Computed values

Compound & Symmetry & Case & Theory & Remark & Result & experimental value \\
\hline
Sr2MnO2Cl2 & I4/mmm & - & LDA+U & - & largest spin moment on one atom 4.509 μB & - \\
magnesiocoulsonite (MgO$_4$V$_2$) & - & +1.6% uniaxial strain along [001], other dimensions held & HSE06 & not the ground state & largest spin moment on one atom 1.867 μB & MgO4V2 (Fd-3m): ordered moment = 0.47 μB (for V, the component along c, at a low temperature, by neutron diffraction, on a single crystal) \\
NiSnF6 & R-3 & -3% uniaxial strain along [0001] & r²SCAN-L & - & largest spin moment on one atom 1.741 μB; energy relative to the unstrained cell 1.003 meV/atom; uniaxial stress, positive in tension -1.755 GPa & - \\
Cl$_6$LiMn & C2/m & - & rVV10 & - & largest spin moment on one atom 2.695 μB & - \\
As$_6$C$_6$Mn$_2$Ru & P-31m & - & r²SCAN+SOC & - & largest spin moment on one atom 4.242 μB; largest orbital moment on one atom, in size 0.009 μB & - \\
orthorhombic GdO$_3$Sc & - & +2% uniaxial strain along [100] & r2SCAN & - & largest spin moment on one atom 6.917 μB; energy relative to the unstrained cell 3.759 meV/atom; uniaxial stress, positive in tension 4.827 GPa & - \\
FGdS & P4/nmm & - & vdW-DF2 & - & largest spin moment on one atom 6.748 μB & - \\
HfMnO$_3$ & R-3 & on the lattice of MnPtO3 & PBEsol & - & largest spin moment on one atom 4.085 μB & - \\
VInAsF6 & P3 & - & optB88-vdW+U & - & largest spin moment on one atom 2.757 μB & - \\
AuMnO$_2$ & C2/m & - & HSE06 & not the ground state & largest spin moment on one atom 3.546 μB & - \\
Ge$_2$I$_6$Mn & C2/m & - & PBEsol+SOC & - & largest spin moment on one atom 4.336 μB; largest orbital moment on one atom, in size 0.031 μB & - \\
Ba$_2$Er$_2$O$_5$ & C2/m & - & r2SCAN & - & largest spin moment on one atom 2.926 μB & - \\
CaO$_4$Ru & I4$_1$/a & - & PBEsol+SOC & - & largest spin moment on one atom 0.970 μB; largest orbital moment on one atom, in size 0.052 μB & - \\
CsCl-type CoSi & Pm-3m & -0.75% biaxial strain in the (001) plane & r²SCAN+SOC & - & largest spin moment on one atom 0.921 μB; largest orbital moment on one atom, in size 0.016 μB & - \\
2H-Se$_2$V & P6$_3$/mmc & - & HSE03 & - & largest spin moment on one atom 1.249 μB & - \\
F$_6$K$_2$RuTi & Fm-3m & - & r2SCAN & doubtful & largest spin moment on one atom 2.461 μB & - \\
double perovskite Ba$_2$HoO$_6$Sb & - & -3% biaxial strain in the (001) plane & PBE0-1/3 & not the ground state & largest spin moment on one atom 3.945 μB & - \\
I$_4$MgV & R-3m & +1.2% uniaxial strain along [11-20] & rVV10 & - & largest spin moment on one atom 2.783 μB; energy relative to the unstrained cell 0.678 meV/atom; uniaxial stress, positive in tension 0.536 GPa & - \\
NaFeI4 & I-4 & - & r2SCAN & - & largest spin moment on one atom 3.783 μB & - \\
AgMnInTe3 & P1 & +3% biaxial strain in the (100) plane & WC & - & largest spin moment on one atom 4.204 μB & - \\
FeO$_4$Ta & I-4m2 & -3.6% biaxial strain in the (001) plane & PBEsol & doubtful: the result may have an error that comes from the set-up or the analysis & largest spin moment on one atom 3.540 μB & unstrained FeO4Ta (P42/mnm): ordered moment = 2.96 μB (for Fe, 77 K) \\
AgMnO$_2$ & C2/m & +2% biaxial strain in the (100) plane, other dimensions held & HISS & not the ground state & largest spin moment on one atom 3.561 μB; energy relative to the unstrained cell 13.07 meV/atom; mean in-plane stress, positive in tension 7.952 GPa & - \\
Cl$_5$CoFSn & P1 & at 2 GPa & LDA & - & largest spin moment on one atom 2.430 μB & - \\
Re$_3$Se$_4$Te$_2$ & P-3m1 & - & r²SCAN+rVV10 & doubtful: differences from other cells or methods may come from unequal k-meshes, smearings or other settings & largest spin moment on one atom 1.382 μB & - \\
C$_2$FeN$_2$S$_2$ & C2/m & +1.5% uniaxial strain along [100], other dimensions held & HSE06 & not the ground state & largest spin moment on one atom 3.483 μB & unstrained C2FeN2S2 (C2/m): ordered moment = 4.95 μB (for Fe, 10 K, neutron powder diffraction) \\
Cl$_2$HgMn & C2/m & +0.8% biaxial strain in the (010) plane & SOGGA11-X & - & largest spin moment on one atom 4.575 μB & - \\
F$_5$SrTi & C2/c & - & optPBE-vdW & - & largest spin moment on one atom 0.897 μB & - \\
NiZrO3 & R-3 & - & HSE06 & - & largest spin moment on one atom 1.756 μB & - \\
Mn$_2$O$_6$Zr & P-31m & on the lattice of TiMn2O6 & r²SCAN+rVV10 & - & largest spin moment on one atom 2.532 μB & - \\
CoMnSe$_4$Zn$_2$ & P-42m & - & TM & - & largest spin moment on one atom 4.138 μB & - \\
MnNaSb & P4/nmm & - & r²SCAN+rVV10 & - & largest spin moment on one atom 4.459 μB & ordered moment = 4.08 μB (PbFCl type, for Mn, extrapolated to 0 K) \\
F$_6$MoV & R-3 & +1.5% uniaxial strain along [11-20] & HISS & - & largest spin moment on one atom 2.038 μB; energy relative to the unstrained cell 0.314 meV/atom; uniaxial stress, positive in tension 0.479 GPa & - \\